Calculated properties

We ran LDA on CsRbCa2Sb2 (space group P4mm) and found that its average volume per atom is 38.9 Å³ per atom.

When monoclinic As$_{5}$BGaIn$_{3}$ (space group Cm) is calculated with MACE-MPA-0 (machine-learned potential), the average volume per atom is 25.0 Å³ per atom.

When tetragonal GeKMgO$_{4}$Rb (space group I$\bar{4}$) is calculated with LDA, the average volume per atom is 15.3 Å³ per atom.

We ran r²SCAN on orthorhombic Ba$_{2}$O$_{5}$Tl$_{2}$ (space group Ima2) ((001)-plane biaxial strain: -1.2%) and found that its average volume per atom is 18.0 Å³ per atom. Experiment gives unstrained Ba2O5Tl2 (Pnma) a volume of 18.17 Å³/atom (diffraction).

We ran HSE06 on hexagonal AlC$_{2}$Hf$_{4}$P (space group P$\bar{6}$m2) and found that its average volume per atom is 15.9 Å³ per atom.

When SrSWO6 (space group P3) is calculated with rMS-RPBEl, the average volume per atom is 15.6 Å³ per atom.

We ran r²SCAN-L on tetragonal GaMoNbSc (space group P4mm) ((110)-plane biaxial strain: +1%) and found that its average volume per atom is 17.8 Å³ per atom.

When trigonal LaLiSTe (space group P3m1) is calculated with mBEEF, the average volume per atom is 29.4 Å³ per atom.

When Bi2ZrO5 (space group Cmc21) is calculated with r²SCAN, the average volume per atom is 16.7 Å³ per atom.

We ran SevenNet-0 (machine-learned potential) on tetragonal Pb$_{3}$Se$_{4}$Zn (space group I$\bar{4}$2m) and found that its average volume per atom is 35.3 Å³ per atom.

We ran HSE06 on SrMgAu2Si2 (space group P-3m1) and found that its average volume per atom is 20.3 Å³ per atom.

We ran GGA-PBEsol on hexagonal BCHf (space group P6$_{3}$/mmc) and found that its average volume per atom is 9.2 Å³ per atom.

We ran r²SCAN on InAl2N3 (space group I-4m2) and found that its average volume per atom is 12.0 Å³ per atom.

When IrPt (space group P4/mmm) is calculated with GGA-PBEsol, the average volume per atom is 14.5 Å³ per atom.

When monoclinic Ba$_{2}$O$_{5}$Sc$_{2}$ (space group C2/m) is calculated with r²SCAN, the average volume per atom is 16.5 Å³ per atom.

When orthorhombic HgS$_{2}$Zn (space group Pna2$_{1}$) ((001)-plane biaxial strain: +2%) is calculated with Stillinger-Weber (force field), the average volume per atom is 22.7 Å³ per atom.

We ran r²SCAN+D3(BJ) on orthorhombic CH$_{3}$Cl (space group Cmc2$_{1}$) and found that its average volume per atom is 11.4 Å³ per atom.

When SrMg2Sn2 (space group I4/mmm) (+2.4% uniaxial strain along [110]) is calculated with r²SCAN-L, the average volume per atom is 28.1 Å³ per atom.

We ran GGA-PBEsol on tetragonal ditantalum silicide (space group P4/nmm) and found that its average volume per atom is 16.2 Å³ per atom.

When cubic Pd$_{2}$SnY (space group Fm$\bar{3}$m) is calculated with HSE06, the average volume per atom is 19.2 Å³ per atom. In experiments on Pd2SnY (Fm-3m), the volume is 18.81 Å³/atom (diffraction).

We ran r²SCAN on hexagonal AgAs$_{2}$AuBa$_{2}$ (space group P$\bar{6}$m2) and found that its average volume per atom is 27.7 Å³ per atom.

We ran r²SCAN on tetragonal MgScY$_{2}$ (space group P4mm) and found that its average volume per atom is 28.5 Å³ per atom.

We ran HSE06 on SrLa2Se3 (space group P-3m1) and found that its average volume per atom is 28.9 Å³ per atom.

We ran PBEsol+D3(BJ) on monoclinic Br$_{5}$ILi$_{2}$Te (space group Cm) ([100] axis strained uniaxially by -1%) and found that its average volume per atom is 26.2 Å³ per atom.

We ran MS2 on rock-salt zirconium(II) oxide and found that its average volume per atom is 11.9 Å³ per atom. When it is measured, the volume is 12.33 Å³/atom (diffraction).

We ran r²SCAN on trigonal AlInN$_{3}$Sc (space group P3m1) ([1$\bar{1}$00] axis strained uniaxially by -2.25%) and found that its average volume per atom is 10.7 Å³ per atom.

When orthorhombic Nb$_{4}$Ni (space group Fmmm) (external pressure of 12 GPa) is calculated with r²SCAN, the average volume per atom is 15.5 Å³ per atom.

When tetragonal PSTi (space group P4/nmm) is calculated with MACE-MPA-0 (machine-learned potential), the average volume per atom is 13.9 Å³ per atom.

We ran r²SCAN on In2GaAlAs4 (space group I-42m) and found that its average volume per atom is 25.5 Å³ per atom.

We ran BLYP+D3 on monoclinic Al$_{2}$BrClSe$_{2}$ (space group Cm) and found that its average volume per atom is 28.6 Å³ per atom.

When rock-salt calcia is calculated with r²SCAN, the average volume per atom is 13.9 Å³ per atom. As measured, it has a volume of 13.95 Å³/atom (298 K, diffraction).

We ran r²SCAN on CuSn2As3 (space group Cc) and found that its average volume per atom is 25.6 Å³ per atom.